Calculations on Si$_2$Se in P2$_1$/m with r2SCAN+rVV10 yield a bulk modulus of 40 GPa.

With MACE-MPA-0 (machine-learned potential), we obtain for Fe$_5$Pd in P2/m a bulk modulus of 177 GPa.

With EAM (force field), we obtain for Ta$_6$W$_5$Al in Immm a bulk modulus of 201 GPa.

Calculations on Sc$_4$P$_3$S in Cmmm with r²SCAN yield a bulk modulus of 104 GPa.

Calculations on Mn2Ni4Zn3 in C2/m with GGA-PBEsol yield a bulk modulus of 165 GPa.

With GGA-PBEsol, we obtain for ordered Ba$_2$Si$_{0.5}$Ge$_{0.5}$ in R$\bar{3}$m a bulk modulus of 23 GPa.

Calculations on HgZn$_2$SSe$_2$ in I$\bar{4}$m2 with Stillinger-Weber (force field) yield a bulk modulus of 69 GPa.

With GGA-PBEsol, we obtain for c-Zr$_3$N$_4$ a bulk modulus of 246 GPa. Experimentally, Zr3N4 (I-43d) has a bulk modulus of 213 GPa (equation of state).

With GGA-PBEsol, we obtain for PbHgSSe in P3m1 a bulk modulus of 49 GPa.

Calculations on Sr$_2$RhAuC in P4/mmm with r²SCAN yield a bulk modulus of 69 GPa.

Calculations on Sc$_4$SiGeO$_{10}$ in I$\bar{4}$m2 with r²SCAN yield a bulk modulus of 170 GPa.

Calculations on RuZn$_4$ in I4/m with MACE-MPA-0 (machine-learned potential) yield a bulk modulus of 95 GPa.